First-principles data

DD-RSH-CAM predicts that a neutral Bi vacancy defect in potassium bismuth sulfide KBiS2 (P-3m1) (36-atom simulation cell) has a calculated widest gap near the Fermi level of 1.544 eV and a largest spin moment on one atom of 0.144 μB. Experimentally, undoped KBiS2 (R-3m) has a band gap of 1.55 eV (powder, diffuse reflectance).

r²SCAN predicts that the (010) surface of MgCd2S3 (Cmc21) (10.6 Å film) has a calculated smallest direct gap of 2.474 eV.